Computed values

haydeeite (Cl₂Cu₃H₆MgO₆) by r2SCAN → calculated lowest direct bandgap 1.53 eV
orthorhombic Ba₂InSe₅Sm (Cmc2₁, #36) by rev-vdW-DF2 → unit-cell parameter a 4.308 Å, lattice constant b 18.895 Å, c lattice constant 13.283 Å; vs experiment: a = 4.287, b = 18.805, c = 13.25 Å (153 K, diffraction, on the paper's own axes)